Simulation summary

Ba5(BO3)3Br [C2221], site: Ba4
functional: a calculation of Ce³⁺'s light (r²SCAN+U ΔSCF and a learned potential's force constants)
width of each of Ce³⁺'s two emission bands at 300 K: 299 meV

CaGd2Al4SiO12 [I41/acd]
functional: a calculation of Ce³⁺'s light (PBEsol ΔSCF and a learned potential's force constants)
width of each of Ce³⁺'s two emission bands at 300 K: 231 meV

Gd3O(CO3)3(OH) [C2], site: Gd6
functional: a calculation of Ce³⁺'s light (PBEsol ΔSCF and a learned potential's force constants)
width of each of Ce³⁺'s two emission bands at 300 K: 388 meV